Computed values

Task: estimate the LDA result for MnLaYO4 (I4mm) (on the lattice of MgLaYO4).
Answer: average DOS within approximately ±0.2 eV of the Fermi level 0.337 states/eV per atom, electron spin polarization in an energy window around E_F -38.09 % and highest spin magnetic moment among all atomic sites 3.797 μB

Experiment gives InN (P63mc) a Debye temperature of 674 K (300 K).
Q: What does PBE give for rock salt InN?
A: The longitudinal sound velocity v_l (polycrystalline) is 5.912 km/s, the transverse elastic wave velocity in the polycrystal is 3.397 km/s and the elastic Debye temperature θ_D is 478.1 K.

As measured, unstrained SnCdO3 (Pnma) has a band gap of 3.0 eV (powder).
Q: What does PBE+D3 give for SnCdO3 (R32, rhombohedral) (+1% (11-20) biaxial strain)?
A: The calculated minimum vertical band gap is 0.322 eV.

Task: estimate the PBEsol result for Zr2Ta3C5 (C2/m) (+0.75% biaxial strain in the (001) plane).
Answer: average DOS within approximately ±0.2 eV of the Fermi level 0.296 states/eV per atom, E(ε) − E(0) 2.581 meV per atom and mean in-plane stress σ_∥ (positive = tensile) 4.796 GPa

Task: estimate the HSE06@PBE result for TlAgTe (Pnma, orthorhombic).
Answer: calculated VBM–CBM gap 1.1 eV

Task: estimate the LDA result for rutile MgF2 (P4_2/mnm, tetragonal) (+0.5% (001) biaxial strain).
Answer: E(ε) − E(0) 0.330 meV per atom and mean in-plane stress σ_∥ (positive = tensile) 0.982 GPa

Measurements on SnS2 (P-3m1) find a static permittivity of 17.8 (in the basal plane).
Q: What does r2SCAN give for SnS2 (Fd-3m, cubic)?
A: The static ε_r is 13.

Q: What does PBE give for CrTiN2 (P4/mmm)?
A: The lowest optical-branch frequency at the BZ center (negative for an imaginary mode) is 156.3 cm-1.

Task: estimate the r²SCAN+rVV10 result for In7GaZrSe7 (P3m1).
Answer: average DOS within approximately ±0.4 eV of the Fermi level 0.340 states/eV per atom

When Ag3SBr (cubic anti-perovskite, Pm-3m) is measured, the band gap is 0.97 eV (film, photothermal deflection spectroscopy).
Task: estimate the r2SCAN result for Ag3SBr (R32).
Answer: calculated VBM–CBM gap 0.8 eV

Q: What does SevenNet-l3i5 (machine-learned potential) give for HgBaSe2 (R-3m, rhombohedral)?
A: The polycrystalline shear modulus in the Voigt-Reuss-Hill approximation is 1.70 GPa, the Young's modulus E in the Hill approximation is 4.95 GPa, the C11 is 17.71 GPa, the C12 is 15.27 GPa, the C13 is 21.07 GPa and the C33 is 49.33 GPa.

Experiment gives ZnS (F-43m) a highest zone-centre phonon of 277 cm⁻¹ (Raman scattering at room temperature).
Task: estimate the PBEsol result for wurtzite ZnS (initially wurtzite) (remark: without LO-TO splitting).
Answer: ω_max(Γ) 337 cm-1

Task: estimate the PBEsol result for ScGaMgO4 (Imma, orthorhombic).
Answer: calculated VBM–CBM gap 3.3 eV

When unstrained ScAuSn (F-43m) is measured, the volume is 22.04 Å³/atom (diffraction).
Q: What does PBEsol give for half-Heusler ScAuSn (F-43m) (+1.5% uniaxial strain along [001])?
A: The mean atomic volume is 22 A^3/atom.

Measurements on unstrained Si3N4 (P31c) find an optical gap of 5.6 eV (powder, diffuse reflectance edge).
Q: What does PBE0@PBE give for α-Si3N4 (P31c) (+1.8% shear strain between [0001] and [1-100])?
A: The calculated minimum vertical band gap is 6.838 eV.

Q: What does Stillinger-Weber (force field) give for ZnHgSSe (R3m, rhombohedral) (uniaxially strained by -1.2% along [0001]) (remark: without LO-TO splitting)?
A: The ω_max(Γ) is 426 cm-1.

Q: What does MACE-MPA-0 (machine-learned potential) give for PdBi (P2_1/c, monoclinic)?
A: The energy difference ΔE with respect to the Cmc21 phase is -3.55 meV per atom.

Task: estimate the PBE+D3(BJ) result for InP (P4/nmm, tetragonal) (remark: doubtful).
Answer: DOS at the Fermi level 0.240 states/eV per atom and avg. Fermi velocity v_F 3.695 10⁵ m/s

Q: What does WC give for Bi2ZnK4 (C222_1, orthorhombic)?
A: The formation energy per atom is -0.4 eV per atom.

Task: estimate the PBEsol result for WTeSe6 (R-3, rhombohedral).
Answer: average DOS within approximately ±0.2 eV of the Fermi level 0.592 states/eV per atom

Task: estimate the MS2 result for a 2D sheet of ordered W0.5Mo0.5S2.
Answer: calculated minimum vertical band gap 1.769 eV

Q: What does LDA give for Sn2CGe (Pmm2, orthorhombic)?
A: The lowest optical-branch frequency at the BZ center (negative for an imaginary mode) is 86.99 cm-1.

Task: estimate the MACE-MPA-0 (machine-learned potential) result for HfZr2Nb2N5 (R3m) (-0.8% biaxial strain in the (0001) plane).
Answer: E(ε) − E(0) 1.646 meV per atom and mean in-plane stress σ_∥ (positive = tensile) -2.829 GPa

Task: estimate the PBE+U result for CrV3O6 (C2, monoclinic).
Answer: formation energy per atom -2.5 eV per atom